Computed values

Pb$_{2}$ZnSTe$_{2}$ (I4/mmm, tetragonal), at 4.5 GPa by DFT (r2SCAN) => volume 27.8 Å³/atom
Pb$_{3}$Cd$_{2}$Se$_{5}$ (R$\bar{3}$m, rhombohedral) by DFT (r2SCAN) => volume 26.7 Å³/atom
C$_{2}$H$_{4}$S$_{2}$ (Pna2$_{1}$, orthorhombic) by rVV10 => volume 13.5 Å³/atom
Ga$_{2}$TeSe (P6$_{3}$mc, hexagonal), -0.8% (0001) biaxial strain by PET-OMat-S+D3(BJ) (machine-learned potential) => volume 26.9 Å³/atom
oxammite (C$_{2}$H$_{10}$N$_{2}$O$_{5}$) by rVV10 => volume 8.1 Å³/atom; vs experiment: volume 8.27 Å³/atom (diffraction)
Sc$_{4}$RuNi$_{2}$Zn (R$\bar{3}$m, rhombohedral) by HSEsol => volume 16.1 Å³/atom
BaLaTi$_{2}$N$_{5}$ (P4/mmm, tetragonal), +1% axial strain in the [001] direction by DFT (r2SCAN) => volume 14.4 Å³/atom
SnGeSeTe (Pm, monoclinic), +1.5% (001) biaxial strain by r2SCAN+rVV10 => volume 28.6 Å³/atom
RuPtCoAl$_{3}$ (P4mm, tetragonal), +1.5% (001) biaxial strain by PET-OMat-S (machine-learned potential) => volume 13.6 Å³/atom
Hf$_{3}$Fe$_{2}$Ni (I4/mmm, tetragonal) by hybrid DFT (HSE06) => volume 15.6 Å³/atom
Zr$_{3}$TiO$_{8}$ (P$\bar{4}$3m, cubic), +2.4% (001) biaxial strain by rigid-ion Morse (force field) => volume 11.5 Å³/atom
Zr$_{9}$Pd$_{11}$ (I4/m, tetragonal), at 4 GPa by DFT (PBEsol) => volume 17.5 Å³/atom